First-principles data

Formula & Space group & Case & experimental value & Functional & Volume [A^3/atom] \\
\hline
In$_3$GaSe$_2$S$_2$ & #160 & +2% equibiaxial strain in (0001) & - & MACE-MPA-0+D3(BJ) (machine-learned potential) & 28 \\
corundum-type Ti$_2$O$_3$ & - & +2% equibiaxial strain in (0001) & unstrained Ti2O3 (R-3c): volume 10.53 Å³/atom (diffraction) & PET-OMat-S (machine-learned potential) & 11 \\